Calculated properties

Formula	Symmetry	Case	Theory	Remark	Computed band gap [eV]	expt.
YTi$_{3}$Al$_{8}$	R3m	-	HSE06	-	0.00	-
CdNiSnSe$_{4}$	I$\bar{4}$	-	HSE06	not the ground state; doubtful: the run may have ended in a false, metastable or unconverged electronic or spin state	0.00	-
LiCd$_{2}$AlSe$_{4}$	I$\bar{4}$	at 2 gigapascals	MS1	-	2.35	-
CuNiSb	P4/nmm	at the lattice parameters of RhNiSb	HSEsol	-	0.00	-
Lu2S2Te	P-3m1	-	r2SCAN+D3(BJ)+SOC	-	1.67	-
LaO$_{2}$	I4$_{1}$/amd	-	PBEsol	-	0.00	-
SnO2	Fddd	-	HSE06	-	3.34	SnO2 (phase not stated): band gap = 3.6 eV (bulk, approximate)
Cu$_{2}$GeSe$_{2}$Te	Imm2	-	HSE06	doubtful	0.50	-
GaTaO$_{4}$	F$\bar{4}$3m	at the lattice parameters of GaVO$_{4}$	HSE06	-	6.62	unstrained GaTaO4 (P2/c): band gap = 4.61 eV (powder, diffuse reflectance)
HfIn2Al	I-4m2	-	HSE06	-	0.00	-
AgNiP	P4/nmm	at the lattice parameters of MgNiP	r2SCAN	-	0.00	-
Ag$_{2}$SiSe$_{3}$	P2$_{1}$/c	uniaxial [010] strain of -1.2%	HSE06	-	1.73	-
Au$_{2}$HgSiS$_{2}$Se$_{2}$	Fmm2	-	HSE06	-	0.48	-
CuGaC4N4	P-43m	-	GAM	-	3.26	-
Au$_{2}$InCuSb$_{2}$	R3m	-	PBEsol	-	0.00	-
La$_{6}$IrO$_{12}$	R$\bar{3}$	uniaxial [0001] strain of +2.4%	r2SCANh	-	2.03	-
IrAsSe	P2$_{1}$3	-	HSE06	-	2.18	-
InAlN$_{2}$	R$\bar{3}$m	at 5 gigapascals	DD-PBE0	-	3.16	Al0.5In0.5N (alloy, wurtzite, P63mc): optical gap = 2.56 eV (film, sputtered on sapphire, degenerate n-type 10^20-10^21 cm-3, Burstein-Moss shifted)
Nb$_{5}$Ni	Cmmm	at 15 gigapascals	LDA	-	0.00	-
6H-SiC	-	+2.4% (0001) biaxial strain	LDA	-	1.84	unstrained SiC (6H, P63mc): band gap = 3.0 eV (300 K)
MgCdZn$_{3}$Se$_{5}$	Imm2	-	PBEsol0	-	2.84	-
CoNi2Ga	P4/mmm	-	PBEsol+DMFT	-	0.00	-
ScTlSSe	P-6m2	-	r2SCAN	-	1.06	-
RhPt$_{2}$Zn	Cmmm	-3% (001) biaxial strain	HSE06	-	0.00	-
SnCd$_{4}$Se$_{5}$	I$\bar{4}$	under biaxial strain of +3% in the (001) plane, other dimensions fixed	WC	-	1.18	-
GaBP$_{2}$	R3m	uniaxially strained by +3% along [1$\bar{1}$00], zero transverse strain	rev-vdW-DF2	-	0.45	-
Sr$_{8}$BaLaZn$_{2}$	I4/mmm	-	LDA	-	0.00	-
BaCa3Zn2	P4mm	-	HSE06	-	0.00	-
AuCuS	Cmcm	-	HSE06	-	0.83	-
Ba3SeTe2	P-3m1	-	HSE06	-	2.29	-
MgZnSn2As4	Pc	-	HSE06	-	0.98	-
Mg$_{2}$Zn$_{2}$S$_{3}$Se	Cmm2	-	HSE06	-	3.41	-